First-principles data

[r²SCAN+rVV10] HgF2 (space group Fm-3m): average volume per atom = 14.0 A^3/atom [lab value: volume 14.17 Å³/atom (diffraction)]
[PBEsol] tetragonal Al₂Be₄Li₂B₃ (space group I4/mmm): average volume per atom = 10.0 A^3/atom